Calculated properties

## Fe2Mn in C2/m
MEAM (force field) results
bulk modulus: 147 GPa

## TlGa2P3 in I-4m2, on the lattice of TlIn2P3
PET-OMat-S (machine-learned potential) results
bulk modulus: 27 GPa

## GaYScN3 in P3m1
PET-OMAD-S (machine-learned potential) results
bulk modulus: 187 GPa

## Mg2SrN2 in P4mm
SevenNet-l3i5 (machine-learned potential) results
bulk modulus: 68 GPa

## Ga3YN4 in Pm-3m, using the YSc3N4 cell parameters
DFT-r2SCAN results
bulk modulus: 116 GPa

## Ti2ScKO6 in Fm-3m
MACE-MPA-0 (machine-learned potential) results
bulk modulus: 182 GPa

## PbSi2N4 in Pm
MACE-MPA-0 (machine-learned potential) results
bulk modulus: 143 GPa

## SnZrSrBaO6 in P4/nmm
rigid-ion Morse (force field) results
bulk modulus: 168 GPa

## layered hexagonal ScN
DFT-r2SCAN results
bulk modulus: 172 GPa
experimental value: ScN (Fm-3m): bulk modulus 221 GPa (powder, synchrotron XRD in a diamond anvil cell to 53.9 GPa)

## CoRu7 in P4/mmm
MACE-MPA-0 (machine-learned potential) results
bulk modulus: 301 GPa

## Al2PAs in R3m
PBE+D3(BJ) results
bulk modulus: 78 GPa

## AlGa4YN6 in Cm
DFT-PBE results
bulk modulus: 160 GPa

## SnSiN2O in Cc
DFT-PBEsol results
bulk modulus: 70 GPa

## HfS in P6_3mc
DFT-PBE results
bulk modulus: 102 GPa

## Al2NiRu in Fm-3m
DFT-PBE results
bulk modulus: 182 GPa

## AuCu3-type Sn3Th
DFT-r2SCAN results
bulk modulus: 74 GPa

## ordered GeS1.75Se0.25 in P3m1
PET-MAD-S 1.6+D3(BJ) (machine-learned potential) results
bulk modulus: 48 GPa

## TaNb3S8 in R3m
DFT (LDA) results
bulk modulus: 63 GPa

## HfZrN2F2 in P-4m2
PET-MAD-S 1.6 (machine-learned potential) results
bulk modulus: 223 GPa

## RuV in Pm-3m, using the VFe cell parameters
DFT-PBEsol results
bulk modulus: 487 GPa

## ordered Ga0.75Al0.25N in P3m1
DFT-PBE results
bulk modulus: 177 GPa

## LiRhNiBi in F-43m
MACE-MPA-0 (machine-learned potential) results
bulk modulus: 101 GPa

## simple cubic Sb
DFT (LDA) results
bulk modulus: 63 GPa
experimental value: Sb (trigonal, R-3m): bulk modulus 42 GPa

## WNb2TaO8 in Cmm2
PET-OMAD-S (machine-learned potential) results
bulk modulus: 250 GPa